Simulation summary

Task: estimate the r²SCAN result for LiSCN (C2/m).
Answer: net magnetization 0.0 μ_B/atom

Q: What does r²SCAN give for LuZn$_{2}$Al (Fm$\bar{3}$m, #225)?
A: The lowest principal value of ρ$_{e}$-ph at 300 K from the r2SCAN functional is 18.01 μΩ cm, the ρ$_{max}$/ρ$_{min}$ over crystal directions in r2SCAN is 1, the phonon-limited resistivity at 77 K from the Ziman formula (r2SCAN) is 3.56 μΩ cm, the phonon-limited (1/ρ)(dρ/dT) at T = 300 K from r2SCAN is 0.35 % per K, the Drude relaxation time at 300 K (r2SCAN) is 13.2 fs and the ħω_p (r²SCAN) is 4.54 eV.

Task: estimate the r²SCAN+rVV10, for the best-conducting or the mean polarisation result for ZrCuSi (Pnma, #62) (remark: above a zero of ε1 at 0.78 eV that is too damped to count).
Answer: lowest plasmon energy ħω_p (highest-conductivity or averaged polarization) 17.97 eV

Task: estimate the PBEsol result for Li2Cu3Be (P4/mmm).
Answer: ω$_{log}$ 18.7 meV and λ × mean-squared phonon energy 277 meV²

Task: estimate the r²SCAN+rVV10 result for NbTe3 (P21/m).
Answer: mass per unit volume 7.22 g cm⁻³, formation energy with respect to competing phases 57 meV/atom, atomization energy per atom 3.96 eV atom⁻¹ and electronic density of states at the Fermi level N(E$_{F}$) 0.35 per eV per atom

Q: What does r²SCAN give for TaW4 (I4/m)?
A: The cell volume per atom is 16 Å^3/atom.

Q: What does r²SCAN with the coupling to phonons give for TlPb$_{6}$S$_{7}$ (R$\bar{3}$, #148)?
A: The γ (r2SCAN) is 19.30 mJ/(mol K²).

Task: estimate the r²SCAN, for one domain at 0 K result for Na$_{2}$CdSnS$_{4}$ (Pc, #7).
Answer: magnitude of d$_{33}$ along [001] 29.2 pC/N

Q: What does RPBE give for Y$_{6}$B$_{7}$F$_{6}$ (Amm2, #38) (compare: mixture)?
A: The RPBE equilibrium volume is 14.03 Å^3/atom and the RPBE formation energy is -1.921 eV atom⁻¹.

Task: estimate the HSE06 with spin-orbit coupling result for Na2LiAg3Bi2 (P6/mmm).
Answer: HSE06+SOC band gap 0.70 eV and topological gap (HSE06) 0.70 eV

Task: estimate the r²SCAN result for CsIn$_{4}$SbAs (I$\bar{4}$m2, #119).
Answer: cell volume per atom 36 Å^3/atom

Q: What does r²SCAN give for Sc$_{3}$TaC$_{2}$ (R$\bar{3}$m, #166)?
A: The formation energy per atom is -0.6 eV atom⁻¹.

Task: estimate the r²SCAN+rVV10 result for skutterudite Sn3Ir2Te3 (R-3).
Answer: wavenumber of the lowest optical phonon at the Γ point 51 cm-1 and frequency of the highest optical mode at the Γ point (LO–TO splitting included) 236 cm-1

Task: estimate the r²SCAN+D4 result for BiTeO$_{3}$F (P2$_{1}$, #4) (remark: without LO-TO splitting).
Answer: highest phonon wavenumber at q = 0 (without LO–TO splitting) 762 cm-1

Task: estimate the r²SCAN with independent particles and r²SCAN's gap result for Na$_{5}$As$_{2}$H (I4$_{1}$md, #109).
Answer: IPA optical dielectric constant 6.58 and polarization anisotropy of the absorption onset 0.37 eV

Measurements on ZrSi (phase not stated) find a linear thermal expansion coefficient of 8.3 10⁻⁶/K.
Task: estimate the PBEsol, quasi-harmonic to first order result for ZrSi (Fm$\bar{3}$m, #225).
Answer: orientationally averaged linear TEC α at T = 300 K (GGA-PBEsol) 6.8 ppm/K, average α$_{L}$ (PBEsol, 300–1000 K) 7.6 ppm/K and average Grüneisen parameter at 300 K (PBEsol) 1.27

Task: estimate the HSE06 result for β-SnF$_{2}$ (P2$_{1}$2$_{1}$2$_{1}$, #19).
Answer: calculated minimum vertical gap between the valence and conduction bands 4.87 eV

Task: estimate the r²SCAN+rVV10 result for rhombohedral Na2PtCl6 (R-3, no. 148).
Answer: mass per unit volume 3.61 g cm⁻³ and atomization energy per atom 3.17 eV atom⁻¹

Task: estimate the r²SCAN result for CsNi3HgS2 (R-3m).
Answer: cell volume per atom 24 Å^3/atom

Q: What does r²SCAN give for Sc$_{2}$NiPt (Fm$\bar{3}$m, #225)?
A: The bulk modulus (K) is 135 GPa, the shear modulus μ is 44 GPa and the Young modulus is 120 GPa.

Experimentally, Ag2O (Pn-3m) has a volume of 17.98 Å³/atom (diffraction) and a formation enthalpy of -31.05 kJ/mol (298.15 K).
Q: What does a learned potential, on a structure that the potential relaxed and DFT didn't give for Ag$_{2}$O (P4$_{2}$/mnm, #136)?
A: The equilibrium volume V$_{0}$ from ML force field relaxation only (no DFT relaxation) is 15.36 Å^3/atom, the energy of formation ΔE$_{f}$ from a machine-learned interatomic potential at the geometry optimized with that potential rather than DFT is 0.027 eV atom⁻¹ and the MLP-predicted formation energy with respect to competing phases for a structure relaxed by the MLP only, without DFT is 102 meV/atom.

Q: What does PBEsol give for CaRuB (P4/nmm)?
A: The formation energy per atom is -0.3 eV atom⁻¹.

Q: What does a calculation of effective masses (r²SCAN on HSE06's structure, without spin-orbit coupling) give for ordered Ba$_{0.5}$Sr$_{0.5}$O (Fd$\bar{3}$m, #227)?
A: The abs(E$_{v}$↑ − E$_{v}$↓) is 0.00 eV.

Q: What does r²SCAN+rVV10 give for LiCdSb (Pnma)?
A: The cell volume per atom is 24 Å^3/atom.

Q: What does r²SCAN give for ScB$_{12}$ (Fm$\bar{3}$m, #225)?
A: The rms electron velocity at the Fermi level is 9.99 10⁵ m/s.

Task: estimate the rev-vdW-DF2 result for In$_{3}$Nb$_{2}$MoS$_{6}$ (P$\bar{6}$2m, #189).
Answer: formation energy per atom -0.9 eV atom⁻¹

Q: What does r²SCAN give for β1-NiZn (wavelength: 633, thickness: 10)?
A: The plasma energy (minimum over polarisation directions) is 5.31 eV, the reflectance R at λ = 633 nm is 61 %, the plasmonic figure of merit −ε′/ε″ at 633 nm is 0.59, the CIELAB L* is 78, the color coordinate a* is 1 and the b* (yellowness/blueness) is 17.

Q: What does r²SCAN+D4 give for TiMo$_{2}$ (I4/mmm, #139)?
A: The plasmonic figure of merit −ε′/ε″ at 633 nm is 0.00, the reflectance R at λ = 633 nm is 61 %, the solar absorptance of a flat surface is 36 % and the T$_{vis}$ (daylight, 10 nm thick film) is 14 %.

Task: estimate the r²SCAN result for Cu$_{4}$TiS$_{4}$ (I$\bar{4}$2m, #121).
Answer: cell volume per atom 17 Å^3/atom

Task: estimate the GW (G0W0 from r²SCAN) result for KAlTiO$_{4}$ (P6$_{3}$, #173).
Answer: calculated band-gap energy 7.7 eV

In experiments on TmCd (Pm-3m), the volume is 24.21 Å³/atom (diffraction).
Q: What does PBEsol, at 300 K with vibrations give for CsCl-type TmCd?
A: The finite-temperature volume V at 300 K (DFT-PBEsol, vibrations included) is 24.21 Å^3/atom.

Q: What does r²SCAN give for Tl2Cu2Se3 (I4/mmm)?
A: The formation energy per atom is -0.3 eV atom⁻¹.